Simulation summary

compound  space group  case  theory  remark  result  experimental value
Ni1 Pd2 Pt1 Si4  Pm, #6  (010) biaxial strain, ε∥ = +2%, ε⊥ = 0  GGA-PBEsol  -  avg. NN distance rNN 2.400 Å; shortest bond length from Ni to its first coordination sphere 2.369 Å; longest Ni–X distance (X = first-shell neighbor) 2.879 Å  -
Nb (columbium)  -  -  optB88-vdW  -  B0 172 GPa  bulk modulus 170 GPa
Ge1 O4 Si1  Cmmm, #65  -  GGA-PBE  -  formation energy from the elements -2.00 eV per atom  -
Ge1 Si1 Sn2  R3m, #160  [0001] axis strained uniaxially by -1%  DFT-LDA  -  volume 27.0 Å³/atom  -
Ba3 Hf1 O9 Ti2  Amm2, #38  [001] axis strained uniaxially by -2.4%  r2SCAN meta-GGA  -  calculated VBM–CBM gap 2.84 eV  -
Hf2 N5 W2  C2/m, #12  -  PET-OMat-S (machine-learned potential)  -  softest optical mode frequency at q = 0 (negative if unstable) 71.51 cm-1  -
Ni3 Os1  I4/mmm, #139  -  SevenNet-l3i5 (machine-learned potential)  -  Voigt–Reuss–Hill shear modulus 102.1 GPa; Young's modulus E in the Hill approximation 277.9 GPa; elastic constant C11 398.6 GPa; elastic constant C12 313.6 GPa; elastic constant C13 280.7 GPa; elastic constant C33 433.1 GPa  -
kutnahorite (CaMnC₂O₆)  -  -  GGA-PBEsol  -  volume 11.1 Å³/atom  -
rock-salt hafnium(III) nitride  -  at a pressure of 3 GPa  SCAN  -  volume 11.2 Å³/atom  HfN (Fm-3m) at ambient pressure: volume 11.53 Å³/atom (diffraction)
O5 Ta1 V1  Pmn2₁, #31  -  PBE0+D3(BJ)  -  calculated direct band gap 4.122 eV  -
LaMnAg2  P4/mmm  -  PET-OMat-S (machine-learned potential)  -  Voigt–Reuss–Hill shear modulus 20.60 GPa; Young's modulus E in the Hill approximation 55.39 GPa; elastic constant C11 64.50 GPa; elastic constant C12 51.20 GPa; elastic constant C13 55.22 GPa; elastic constant C33 95.25 GPa  -
Au1 Mn2 Zn1  P4/mmm, #123  -  SevenNet-l3i5 (machine-learned potential)  doubtful: it relaxed to a cell whose proportions differ from the given one's by over 8%  ω_max(Γ) of the simulation cell 219.8 cm-1  -
ZrWMo2N4  P2/m  at 1.5 GPa  r2SCAN meta-GGA  -  mean density of states in a window of roughly ±0.2 eV centred on EF 0.446 states/eV per atom  -
Ge2 Si1  I4/mmm, #139  -  GGA-PBEsol  -  average band velocity magnitude at EF 11.18 10⁵ m/s  -
Sn2S3Se  P3m1  -  PBE+D3(BJ)  -  a 3.712 Å; c-axis lattice parameter 11.72 Å; mass per unit volume 4.901 g/cm^3; avg. NN distance rNN 2.612 Å  -
Ba1 Hf2 O6 Sn1  P4/mmm, #123  at a pressure of 2 GPa  GGA-PBEsol  -  a 4.127 Å; c-axis lattice parameter 8.248 Å; mass per unit volume 8.383 g/cm^3; avg. NN distance rNN 2.227 Å; average Ba-site bond length (12 nearest neighbors) 2.925 Å  -
Pb2 S1 Se1  R3̄m, #166  -  r2SCAN meta-GGA  doubtful: it includes the strain energy of another functional's geometry  formation energy from the elements -0.67 eV per atom  -
In2Ga3As5  C2  -  GGA-PBEsol  doubtful: it includes the strain energy of another functional's geometry  formation energy from the elements -0.25 eV per atom  -
Al5 As3 P3 Sb1  Cm, #8  -  r2SCAN meta-GGA  -  mh* (harmonic average over directions) 0.420 m₀  -
Ga1 N2 Sc1  P3m1, #156  -  GGA-PBEsol  without LO-TO splitting  maximum zone-center phonon frequency (no LO-TO splitting) 617 cm-1  -
Hf1 S2 Se2 Sn1  Pm, #6  biaxial ε∥ = +0.8%, (100) plane  PBE+D3(BJ)  -  volume 24.1 Å³/atom  -
SiP₂O₇ (silicon diphosphate)  P6₃/m, #176  biaxial ε∥ = +3%, (0001) plane  SevenNet-0 (machine-learned potential)  -  softest optical mode frequency at q = 0 (negative if unstable) 65.26 cm-1  -
Ga1 In1 Sc2 Se6  R3, #146  -  r2SCAN meta-GGA  doubtful: two programs disagree under PBEsol  me* 0.28 m₀  -
K1 La1 O6 V2  P4/mmm, #123  -  HSE03  -  maximum local spin moment 0.870 Bohr magnetons  -
Ge1 Ti1  F4̄3m, #216  -  r2SCAN meta-GGA  without LO-TO splitting  maximum zone-center phonon frequency (no LO-TO splitting) 260 cm-1  -
As3 Ga2 In1  C222₁, #20  -  GFN1-xTB (tight binding)  -  volume 24.2 Å³/atom  -
Ge2 Sb1 Sc1 Se5  -  sheet  HSE06 hybrid DFT  doubtful  E_vac − E_VBM 5.00 eV  -
Au1 Cu5 Sn6  P3̄m1, #164  -  r2SCAN meta-GGA  -  a 4.177 Å; c-axis lattice parameter 15.35 Å; mass per unit volume 8.783 g/cm^3; avg. NN distance rNN 2.617 Å  -
Ag1 In1 Ni1 Pd1  P3m1, #156  -  GGA-PBE  -  mean density of states in a window of roughly ±0.2 eV centred on EF 0.617 states/eV per atom; average band velocity magnitude at EF 4.655 10⁵ m/s  -
WC-type molybdenum mononitride  P6̄m2, #187  -  GGA-PBE  -  mean density of states in a window of roughly ±0.2 eV centred on EF 0.559 states/eV per atom; average band velocity magnitude at EF 6.146 10⁵ m/s  -
NiHg4  Im-3m  at 1.5 GPa  GGA-PBEsol  without LO-TO splitting  maximum zone-center phonon frequency (no LO-TO splitting) 231 cm-1  -
cubic rubidium triiodoplumbate  Pm3̄m, #221  -  MS2  -  me* 0.16 m₀  -